Simulation summary

YCu$_2$GeP in I4mm | r²SCAN+rVV10 | calculated band gap: 0.00 eV
InSbTe$_2$ in C2/m, under 2 GPa pressure | HSE | calculated band gap: 0.61 eV
3R-silver gallium oxide | DFT-LDA | calculated band gap: 0.63 eV [observed: band gap = 2.38 eV (α, delafossite)]
ordered Sn$_{0.2}$Ge$_{0.8}$Te in Cm, uniaxial strain ∥ [100]: -1% | GGA-PBEsol | calculated band gap: 0.27 eV
strontium orthostannate in P2$_1$/c, uniaxial strain ∥ [010]: -0.8% | PBE0 | calculated band gap: 4.82 eV [observed: unstrained Sr2SnO4 (Cmce): optical gap = 4.6 eV (roughly, at an unstated temperature, by optical absorption)]
NpSn$_3$ in P4/mmm, (100) in-plane biaxial strain of +0.5% | PBEsol+SOC | calculated band gap: 0.00 eV [observed: unstrained NpSn3 (Pm-3m): band gap = 0 eV (a metal, no gap)]
Sc$_2$B$_3$N$_5$ in I-4m2 | HSE | calculated band gap: 1.17 eV
Hf$_4$AuGeC$_2$ in P-6m2, (0001) in-plane biaxial strain of -3% | HSE | calculated band gap: 0.00 eV
Ba$_2$SrZr$_2$HfO$_9$ in P-3m1 | evGW@r²SCAN | calculated band gap: 5.52 eV
FeIr3 in Pm-3m | HISS (remark: not the ground state; doubtful) | calculated band gap: 0.00 eV
titanium ditelluride, sheet | HSE | calculated band gap: 0.00 eV
Ba$_5$Bi$_2$OS in P4/mmm | HSE | calculated band gap: 1.06 eV
niobium oxide dichloride in C2/m | HSE | calculated band gap: 1.67 eV
MgGeO3 in Pbca | HSE | calculated band gap: 5.03 eV [observed: optical gap = 5.68 eV (polycrystal, 295 K, diffuse reflectance)]
Cu2HgSnS4 in I-42m, -1% biaxial strain in the (001) plane | r²SCAN (remark: doubtful: the gap is so narrow that the bands may be crossed or inverted) | calculated band gap: 0.03 eV [observed: unstrained Cu2HgSnS4 (I-42m): band gap = 0.83 eV (powder, UV/Vis/NIR diffuse reflectance)]
SrCaPb in Pnma, [010]–[001] shear strain: +1.2% | HSE | calculated band gap: 0.66 eV